First-principles data

## Zn$_{2}$AuCaSi (I4mm), -3.6% uniaxial strain along [100]
PET-OMAD-S (machine-learned potential) results
remark: without LO-TO splitting
highest zone-center phonon frequency: 340 cm-1

## ZnCd3SSe2Te (Cm), +1% uniaxial strain along [010]
r2SCAN meta-GGA results
remark: without LO-TO splitting
highest zone-center phonon frequency: 265 cm-1

## Zn$_{2}$Mg$_{2}$STe$_{3}$ (Pmm2)
HSE06 hybrid DFT results
remark: without LO-TO splitting
highest zone-center phonon frequency: 336 cm-1

## In5Sb3Se3 (Pmm2)
r2SCAN meta-GGA results
remark: without LO-TO splitting
highest zone-center phonon frequency: 236 cm-1

## GaAuTe$_{2}$ (I$\bar{4}$2d)
SOGGA11 results
remark: without LO-TO splitting
highest zone-center phonon frequency: 193 cm-1

## ordered Hf$_{0.75}$Zr$_{0.25}$S$_{2}$ (P$\bar{3}$m1)
BEEF-vdW results
remark: without LO-TO splitting
highest zone-center phonon frequency: 326 cm-1

## ordered Mg$_{0.75}$Zn$_{0.25}$O (Imm2), at 8 GPa
DFT (PBEsol) results
remark: without LO-TO splitting
highest zone-center phonon frequency: 589 cm-1

## PtNa$_{2}$O$_{2}$ (P$\bar{3}$m1), on the lattice of Na2NiO2
r2SCAN meta-GGA results
remark: without LO-TO splitting
highest zone-center phonon frequency: 447 cm-1

## AuSbTe (C2/c)
r2SCAN meta-GGA results
remark: without LO-TO splitting
highest zone-center phonon frequency: 166 cm-1
experimental value: highest zone-centre phonon = 159 cm⁻¹ (micro-Raman)

## Ca6AgAuIn4 (I4/mmm)
DFT (PBEsol) results
remark: without LO-TO splitting
highest zone-center phonon frequency: 197 cm-1

## A15 IrV$_{3}$ (Pm$\bar{3}$n), +3% uniaxial strain along [001], other dimensions held
DFT (PBEsol) results
remark: without LO-TO splitting
highest zone-center phonon frequency: 326 cm-1

## K2SCl6 (C2/m)
HSE06 hybrid DFT results
remark: without LO-TO splitting
highest zone-center phonon frequency: 353 cm-1